Computed values

Sb$_{2}$S$_{3}$ (antimony trisulfide) in C2/m, ε_[100] = -1.5%, uniaxial; SevenNet-0+D3(BJ) (machine-learned potential); V/N 23.0 Å³ per atom; vs lab value: unstrained Sb2S3 (Pnma): volume 24.37 Å³/atom (diffraction)
C$_{4}$Ge$_{2}$Si$_{5}$Zr in P3m1; SevenNet-0 (machine-learned potential); V/N 14.4 Å³ per atom
MgO$_{6}$Pb$_{2}$Te in I4/mmm; DFT-PBE; V/N 13.2 Å³ per atom; vs lab value: MgO6Pb2Te (Fm-3m): volume 12.79 Å³/atom (diffraction)
CdHfO$_{7}$Si$_{2}$ in C2; DFT-PBE; V/N 12.6 Å³ per atom
tetragonal SrZrO3 in I4/mcm, +0.8% uniaxial strain along [001]; BLYP; V/N 14.7 Å³ per atom; vs lab value: unstrained SrZrO3 (Pnma): volume 13.79 Å³/atom (diffraction)
CsCl-type CsBr in Pm-3m, at 4 GPa; SCAN; V/N 34.0 Å³ per atom
AgAu$_{2}$InSn in P$\bar{6}$m2; MACE-MPA-0 (machine-learned potential); V/N 23.3 Å³ per atom
CsH$_{2}$PO$_{4}$ (cesium dihydrogen phosphate) in P2$_{1}$/m; DFT-PBE; V/N 15.4 Å³ per atom; vs lab value: volume 14.67 Å³/atom (diffraction)
ordered W$_{0.4}$Mo$_{0.6}$ in R$\bar{3}$m, at 2.5 gigapascals; DFT-PBEsol; V/N 15.7 Å³ per atom
Al$_{10}$NbW in P312; DFT-PBE; V/N 15.9 Å³ per atom
C$_{2}$Cs$_{2}$Pt in P$\bar{3}$m1, biaxially strained by -0.75% in the (10$\bar{1}$0) plane; DFT-r2SCAN; V/N 29.1 Å³ per atom; vs lab value: unstrained C2Cs2Pt (P-3m1): volume 28.71 Å³/atom (diffraction)
Cs2AgSbCl6 in I4/mmm; DFT-PBEsol; V/N 29.5 Å³ per atom; vs lab value: Cs2AgSbCl6 (Fm-3m): volume 30.32 Å³/atom (213 K, diffraction)
27R-SiC in R3m, +0.5% biaxial strain in the (0001) plane; Vashishta (force field); V/N 10.4 Å³ per atom; vs lab value: unstrained SiC (27-layer polytype, R3m): volume 10.34 Å³/atom (diffraction)
ordered Si$_{0.5}$Sn$_{0.5}$ in R3m; GFN1-xTB (tight binding); V/N 27.3 Å³ per atom
SSeZr in C2/m; GFN1-xTB (tight binding) (remark: doubtful: it relaxed to a cell whose proportions differ from the given one's by over 8%); V/N 23.1 Å³ per atom
CGe$_{11}$ in P3m1; DFT-PBEsol; V/N 21.2 Å³ per atom